Calculated properties

ordered Sn$_{0.75}$Ge$_{0.25}$S$_{0.25}$Se$_{1.75}$ in Pm, isolated sheet, 1L
functional: PBE0@PBE
computed smallest valence-to-conduction band gap at the same k-point: 1.909 eV

B2 caesium chloride, (110)-oriented surface, thickness t = 11.5 Å
functional: WC
computed smallest valence-to-conduction band gap at the same k-point: 4.567 eV
experiment: bulk CsCl (Pm-3m): band gap 8.3 eV

2H delafossite copper(I) gallium oxide, (11$\bar{2}$0)-oriented surface, thickness t = 4.5 Å
functional: PBE+D3(BJ)
computed E$_{g}$: 0.56 eV
experiment: bulk CuGaO2 (delafossite): optical gap 3.6 eV (direct absorption edge)

CuSi2P3 in P3m1, (11-20) surface, 7.5 Å film
functional: PBE+D4
remark: doubtful: it includes the strain energy of another functional's geometry
surface formation energy: 0.85 J m⁻²

Fe$_{6}$TiGe$_{6}$ in P6/mmm
functional: PBEsol
density of states within about 0.4 eV of the Fermi energy: 0.935 states/eV per atom
spin polarisation near the Fermi level: -19.91 %
largest on-site spin moment: 1.818 Bohr magnetons
experiment: ordered moment 1.68 μB (for Fe, 2 K, powder neutron diffraction)

ordered TaW$_{0.5}$Mo$_{0.5}$Se$_{4}$ in Pmm2, neutral Se-site vacancy (next to 2 Mo and 1 Ta), 24-atom supercell, referenced to the pure elements
functional: PBE+D3(BJ)
formation enthalpy: 3.05 eV

TaTiGe$_{2}$Si$_{2}$ in C2
functional: PET-OMAD-S (machine-learned potential)
atomic volume: 14.9 Å³ per atom

PbSb$_{2}$O$_{3}$S$_{3}$ in Cm, neutral Pb antisite on the Sb site, 27 atoms/cell
functional: r²SCAN
average nearest-neighbor outward relaxation at the defect site: 0.193 Å
maximum host-atom displacement: 0.286 Å